## Si$_{4}$C$_{3}$Ge in I$\bar{4}$2m, +1.6% [001] uniaxial strain
DFT (LDA) results
V/N: 12.4 Å3/atom

## ZrTeSe4 in C2/m
rVV10 results
min. optical phonon freq. at Γ (imag. as negative): 29.98 1/cm

## MoRu$_{4}$Co in R3, +1.6% biaxial (0001) strain at constant perpendicular cell length
r²SCAN+rVV10 results
electronic DOS in a window of about ±0.2 eV centered on the Fermi energy: 1.184 states/eV per atom
strain energy: 15.14 meV atom⁻¹
mean in-plane normal stress in the tension-positive convention: 10.91 GPa

## NaAlSe2 in P-3m1
DFT-r2SCAN results
V/N: 20.9 Å3/atom
measured: NaAlSe2 (C2/c): volume 24.88 Å³/atom (diffraction)

## Ti$_{2}$Ge in I4/mmm
mBEEF results
electronic DOS in a window of about ±0.2 eV centered on the Fermi energy: 0.655 states/eV per atom
average Fermi velocity: 2.323 10⁵ m/s

## LuSi$_{2}$NbO$_{8}$ in I$\bar{4}$m2
DFT-r2SCAN results
formation energy: -3.20 eV atom⁻¹

## cotunnite (PbCl$_{2}$) in Pnma, P = 2 GPa
DFT-r2SCAN results
Debye temperature (elastic): 173.7 K
measured: PbCl2 (orthorhombic, Pnma) at ambient pressure: Debye temperature 148.7 K (single crystal, 298 K, from elastic constants, isotropic Hill average from single-crystal elastic constants, Brillouin scattering)

## La3CSb in Pm-3m
MS1 results
formation energy: -0.60 eV atom⁻¹